Au2IBr (P4_2cm, no. 101) / r2SCAN+rVV10 / bulk modulus 19 GPa
AlCsSiO4 (C2/m, no. 12) / r2SCAN+rVV10 / bulk modulus 62 GPa; vs observed: AlCsSiO4 (Pna21): bulk modulus 42 GPa (293 K, synchrotron powder diffraction to 10 GPa)